Computed values

Calculations on Pb3 S1 Se2 [#12] ((001)-plane biaxial strain: +3.6%) with r²SCAN+rVV10 yield a mean atomic volume of 28.9 Å³/atom.
With MACE-MPA-0+D3(BJ) (machine-learned potential), we obtain for TlGaSeTe [P-6m2] (at 1 GPa) a mean atomic volume of 28.2 Å³/atom.
Calculations on B1 Ga1 O1 Si1 [#156] (external pressure of 10 GPa) with MACE-MPA-0 (machine-learned potential) (remark: doubtful: it relaxed to a cell whose proportions differ from the given one's by over 8%) yield a mean atomic volume of 11.7 Å³/atom.
Calculations on Ag1 In1 [#156] ((0001)-plane biaxial strain: +0.8%) with r²SCAN yield a mean atomic volume of 21.1 Å³/atom.
With GGA-PBE, we obtain for Cu1 Mg6 S7 [#166] a mean atomic volume of 17.4 Å³/atom.
Calculations on B1 indium phosphide with LDA yield a mean atomic volume of 20.0 Å³/atom. Experimentally, InP (F-43m) has a volume of 25.03 Å³/atom (diffraction).
With MACE-MPA-0 (machine-learned potential), we obtain for Cr1 Nb1 Se2 [#187] (remark: not the ground state) a mean atomic volume of 22.4 Å³/atom.
Calculations on Y6ScInN8 [C2/m] (+0.75% uniaxial strain along [001]) with PET-OMat-S (machine-learned potential) yield a mean atomic volume of 14.2 Å³/atom.
With GGA-PBE, we obtain for As1 Au4 In1 [#216] a mean atomic volume of 20.3 Å³/atom.
Calculations on orthorhombic palladium disulfide [#61] with r²SCAN+rVV10 yield a mean atomic volume of 19.1 Å³/atom. In experiments on PdS2 (Pbca), the volume is 18.99 Å³/atom (diffraction).
Calculations on Ag1 As2 In3 Se2 [#115] with r²SCAN yield a mean atomic volume of 28.2 Å³/atom.
Calculations on TiS2 [P-3m1] (-3% biaxial strain in the (0001) plane) with GFN1-xTB (tight binding) (remark: doubtful: it relaxed to a cell whose proportions differ from the given one's by over 8%) yield a mean atomic volume of 16.6 Å³/atom. Experiment gives unstrained TiS2 (P-3m1) a volume of 18.96 Å³/atom (diffraction).
With LDA, we obtain for As1 Na3 Te4 [#121] (external pressure of 3 GPa) a mean atomic volume of 25.2 Å³/atom.
Calculations on cadmium tin nitride (CdSnN₂) [#160] with PET-MAD-S 1.6 (machine-learned potential) yield a mean atomic volume of 15.8 Å³/atom.
Calculations on titanium disilicide (TiSi₂) [#225] with vdW-DF-cx yield a mean atomic volume of 17.6 Å³/atom. As measured, TiSi2 (Fddd) has a volume of 14.14 Å³/atom (diffraction).
With GGA-PBEsol, we obtain for C6 Ta5 Ti1 [#65] (-1.5% axial strain in the [100] direction) a mean atomic volume of 10.7 Å³/atom.
With non-SCC DFTB (tight binding), we obtain for silica (SiO₂) [#46] a mean atomic volume of 16.8 Å³/atom. In experiments on SiO2 (P3221), the volume is 12.56 Å³/atom (diffraction).
With GFN1-xTB (tight binding), we obtain for Ga3AlO6 [R3] (+2% biaxial strain in the (0001) plane) a mean atomic volume of 10.6 Å³/atom.
With GGA-PBE, we obtain for cinnabar-type mercury telluride a mean atomic volume of 34.1 Å³/atom. In experiments on HgTe (F-43m), the volume is 33.50 Å³/atom (diffraction).
With MACE-MPA-0 (machine-learned potential), we obtain for Ti4In2CN [P-3m1] (+1.5% uniaxial strain along [11-20]) a mean atomic volume of 15.0 Å³/atom.
With GGA-PBE, we obtain for C5 Nb3 W3 [#8] ((001)-plane biaxial strain: -0.8%) a mean atomic volume of 11.6 Å³/atom.
Calculations on Mo2 Re1 S8 V1 [#187] ((0001)-plane biaxial strain: -2%) with PBE+D3(BJ) yield a mean atomic volume of 16.5 Å³/atom.
Calculations on C2 Si1 Ti1 [#186] ((112̄0)-plane biaxial strain: -0.8%) with SCAN yield a mean atomic volume of 11.6 Å³/atom.
Calculations on RbVMnO6 [Imma] with SevenNet-0 (machine-learned potential) yield a mean atomic volume of 14.1 Å³/atom.